Computed values

[PBEsol] cubic ReO₃ (Pm-3m) (remark: doubtful): electron-phonon coupling parameter = 0.186, electronic mean free path ℓ at room temperature = 28.23 nm
[r2SCAN] bcc Mo, +0.75% shear, axes [110] and [001]: electron-phonon coupling parameter = 0.421, electronic mean free path ℓ at room temperature = 13.24 nm [measured: unstrained Mo (bcc, Im-3m): electron–phonon coupling constant = 0.41]
[PBEsol] W₂PdB₂ (Immm), using the W₂CoB₂ cell parameters: electron-phonon coupling parameter = 0.307, electronic mean free path ℓ at room temperature = 8.564 nm
[r2SCAN] Ti (Fm-3m), at 8 GPa: electron-phonon coupling parameter = 1.133, electronic mean free path ℓ at room temperature = 1.777 nm [measured: Ti (P63/mmc) at ambient pressure: electron–phonon coupling constant = 0.38 (empirical, from tunnelling, Tc and specific heat)]
[PBEsol] WTaSi (Ima2): electron-phonon coupling parameter = 0.761, electronic mean free path ℓ at room temperature = 2.690 nm
[PBEsol] L12 ScAl₃: electron-phonon coupling parameter = 0.193, electronic mean free path ℓ at room temperature = 22.16 nm
[r2SCAN] rock-salt LaS (Fm-3m) (remark: doubtful: the k-mesh, or the interpolation on it, may be too coarse): electron-phonon coupling parameter = 0.421
[r2SCAN] rock-salt HfN (Fm-3m): electron-phonon coupling parameter = 0.970, electronic mean free path ℓ at room temperature = 4.322 nm
[PBEsol] fluorite-type NbH2 (Fm-3m): electron-phonon coupling parameter = 0.396, electronic mean free path ℓ at room temperature = 7.556 nm
[PBEsol] B2 CaCd (Pm-3m): electron-phonon coupling parameter = 0.329, electronic mean free path ℓ at room temperature = 10.04 nm
[PBEsol] face-centered cubic Pt, at 1.5 GPa: electron-phonon coupling parameter = 0.537, electronic mean free path ℓ at room temperature = 5.956 nm [measured: Pt (Fm-3m) at ambient pressure: electron–phonon coupling constant = 0.6 (empirical, from tunnelling, Tc and specific heat)]
[r2SCAN] B1 YSe: electron-phonon coupling parameter = 1.066, electronic mean free path ℓ at room temperature = 2.575 nm
[PBEsol] Ti₂MoAl₅ (P4/mmm) (remark: doubtful): electron-phonon coupling parameter = 0.475
[r2SCAN] ZrLi (Pm-3m): electron-phonon coupling parameter = 0.639, electronic mean free path ℓ at room temperature = 2.806 nm
[PBEsol] cubic Laves phase ZrZn₂: electron-phonon coupling parameter = 0.731, electronic mean free path ℓ at room temperature = 1.775 nm
[PBEsol] Nb3Al5 (P4/mmm) (remark: doubtful): electron-phonon coupling parameter = 0.725
[PBEsol] purple plague (AuAl₂) (Fm-3m), at 5 GPa: electron-phonon coupling parameter = 0.316, electronic mean free path ℓ at room temperature = 19.61 nm
[r2SCAN] rock-salt YAs (remark: doubtful): electron-phonon coupling parameter = 0.086, electronic mean free path ℓ at room temperature = 31.91 nm
[r2SCAN] CsCl-type ScMg: electron-phonon coupling parameter = 0.315, electronic mean free path ℓ at room temperature = 5.400 nm
[r2SCAN] cubic ZrN: electron-phonon coupling parameter = 0.856, electronic mean free path ℓ at room temperature = 4.724 nm [measured: electron–phonon coupling constant = 0.627 (by McMillan's formula from the critical temperature)]
[PBEsol] WC-type MoC, uniaxial strain ε = +0.75% along [11-20]: electron-phonon coupling parameter = 0.175, electronic mean free path ℓ at room temperature = 22.90 nm [measured: unstrained MoC (phase not stated): electron–phonon coupling constant = 0.67]
[PBEsol] beta-La (remark: doubtful): electron-phonon coupling parameter = 3.208, electronic mean free path ℓ at room temperature = 0.846 nm [measured: La (α, P63/mmc): electron–phonon coupling constant = 0.76]
[r2SCAN] B2 HfRu (Pm-3m): electron-phonon coupling parameter = 0.103, electronic mean free path ℓ at room temperature = 52.16 nm
[PBEsol] rock-salt ScS (remark: doubtful): electron-phonon coupling parameter = 0.783 [measured: electron–phonon coupling constant = 0.61 (rocksalt, ceramic, by McMillan's formula, specific heat with McMillan formula)]